Calculated properties

PBE0@PBE gives SrMgO2 (No. 123) a computed electronic band gap of 4.14 eV.

r2SCAN predicts that TiTeO4 (No. 65) (at the lattice parameters of HfTeO4) has a computed electronic band gap of 1.06 eV.

HSE06@PBE predicts that Cs2S3 (No. 36) has a computed electronic band gap of 2.39 eV.

Experimentally, PrO2 (Fm-3m) at ambient pressure has an optical gap of 2.0 eV (from O 2p to Pr 4f states, at an unstated temperature, by diffuse reflectance). PBEsol+U predicts that fluorite PrO2 (Fm-3m) (at 8 GPa) has a computed electronic band gap of 0.00 eV.

HSE06@PBE gives ordered Hf0.5Zr0.5O2 (No. 7) (+2.25% uniaxial strain parallel to [001]) a computed electronic band gap of 5.77 eV.

LDA gives CdSnSe2 (R-3m) a computed electronic band gap of 0.00 eV.

r²SCAN+D3(BJ)-ATM gives GeSSe (No. 156) a computed electronic band gap of 0.35 eV.

LAK predicts that GeGa2Te4 (R3m) has a computed electronic band gap of 0.00 eV.

PBE gives CrReCo2P2 (No. 31) a computed electronic band gap of 0.00 eV.

LDA predicts that ordered Rb3P0.5As0.5 (No. 187) (at the lattice parameters of K6PAs) has a computed electronic band gap of 0.00 eV.

WC predicts that cubic RbPbBr3 (Pm-3m) has a computed electronic band gap of 1.41 eV.

PBEsol gives GaInB2As4 (No. 123) a computed electronic band gap of 0.00 eV.